First-principles data

| formula | symmetry | system | method | remark | result | measured |
|---|---|---|---|---|---|---|
| Al | - | - | PET-MAD-S 1.6 (machine-learned potential) | - | Hill shear modulus 31.26 GPa; Young's modulus (Voigt–Reuss–Hill average) 83.38 GPa; elastic stiffness constant C11 115.3 GPa; elastic stiffness constant C12 67.55 GPa; elastic stiffness constant C44 37.46 GPa | shear modulus = 25 GPa, Young's modulus = 70 GPa (thin rod), C11 = 108.2 GPa (fcc, single crystal, 298 K), C12 = 61 GPa (fcc, single crystal, 298 K), C44 = 28 GPa (fcc, single crystal, 298 K) |
| W6MoN7 | No. 187 | +3% biaxial strain in the (11-20) plane | CHGNet 0.3.0 (machine-learned potential) | - | atomic volume 11 Å³ per atom | - |
| Sb2Se3 | - | sheet | DFT-LDA | - | electron effective mass 0.12 mₑ | - |
| L10 NiPt | No. 123 | spins ferromagnetic | GGA-PBEsol | - | formation energy from the elements -0.1 eV/atom | Pt0.5Ni0.5 (alloy, Fm-3m): formation enthalpy = -9.264 kJ/mol (298 K, solid solution, from solid Pt and Ni) |
| ZrHfN2 | No. 123 | - | GGA-PBE | - | near-Fermi-level density of states (DOS, window half-width ≈ 0.2 eV) 0.311 states/eV per atom; ⟨v_F⟩ 10.13 10⁵ m/s | - |
| GeSnO3 | No. 38 | - | SevenNet-l3i5 (machine-learned potential) | - | atomic volume 14 Å³ per atom | - |
| cubic SrRuO3 | - | - | DFT-LDA | - | near-Fermi-level density of states (DOS, window half-width ≈ 0.2 eV) 0.729 states/eV per atom; spin polarization around the Fermi energy 10.87 %; maximum atom-resolved spin moment 0.744 Bohr magnetons | SrRuO3 (perovskite, Pnma): ordered moment = 1.4 μB (for Ru, neutron diffraction) |
| ScCu2PS2 | No. 139 | -3% uniaxial strain along [100] | GGA-PBE | - | calculated E_g 0.0 eV | - |
| SnGeSe2 | No. 166 | - | optB86b-vdW | - | atomic volume 25 Å³ per atom | - |
| BaAl2TiO6 | No. 123 | - | GGA-PBE | - | lattice parameter a 3.759 Å; lattice constant c 7.466 Å; crystallographic density D_x 5.275 g/cm^3; mean distance to the closest neighbouring atom 1.999 Å | - |
| Sc3In2Al3N8 | No. 12 | C2/m order with 33% unlike pairs | DFT-LDA | - | calculated E_g 1.1 eV | - |
| 4H-Ge | - | +1.5% biaxial strain in the (10-10) plane | GGA-PBEsol | - | strain energy E_s 4.881 meV/atom; ⟨σ_∥⟩ (tension positive) 2.213 GPa | - |
| MnFeCo | No. 107 | - | GGA-PBE | doubtful | lattice parameter a 2.464 Å; lattice constant c 10.67 Å; crystallographic density D_x 8.697 g/cm^3; mean distance to the closest neighbouring atom 2.461 Å | - |
| Ga3AlP2As2 | No. 6 | -1.6% biaxial strain in the (001) plane | PET-OMAD-S+D3(BJ) (machine-learned potential) | - | atomic volume 20 Å³ per atom | - |
| Ga3PAs2 | No. 9 | - | GGA-PBEsol | - | calculated smallest valence-to-conduction band gap at the same k-point 0.875 eV | - |
| HfO2 | No. 137 | -3.6% biaxial strain in the (001) plane | GGA-PBEsol | - | atomic volume 10 Å³ per atom | unstrained HfO2 (P21/c): volume = 11.53 Å³/atom (diffraction) |
| CuBiO2 | No. 99 | - | GGA-PBE | - | formation energy from the elements -0.7 eV/atom | - |
| B2 MgAg | No. 221 | - | GGA-PBEsol | - | atomic volume 18 Å³ per atom | volume = 18.00 Å³/atom (diffraction) |
| CoPt | No. 221 | - | DFT-LDA | - | atomic volume 13 Å³ per atom | CoPt (P4/mmm): volume = 13.34 Å³/atom (diffraction) |
| CeO | No. 160 | - | MACE-MPA-0 (machine-learned potential) | not the ground state | atomic volume 20 Å³ per atom | - |
| CuFeCl4 | - | sheet | GGA-PBEsol | - | near-Fermi-level density of states (DOS, window half-width ≈ 0.2 eV) 0.527 states/eV per atom; spin polarization around the Fermi energy -94.28 %; maximum atom-resolved spin moment 3.613 Bohr magnetons | - |
| W3AlC2 | No. 194 | +2.25% biaxial strain in the (0001) plane | DFT-LDA | doubtful | strain energy E_s 16.04 meV/atom | - |
| Ti3VO8 | No. 12 | -1.5% biaxial strain in the (100) plane | PW91+U | - | net spin moment 0.1 μ_B/atom | - |
| HgZnSSe | No. 156 | - | GGA-PBE | - | formation energy from the elements -0.4 eV/atom | - |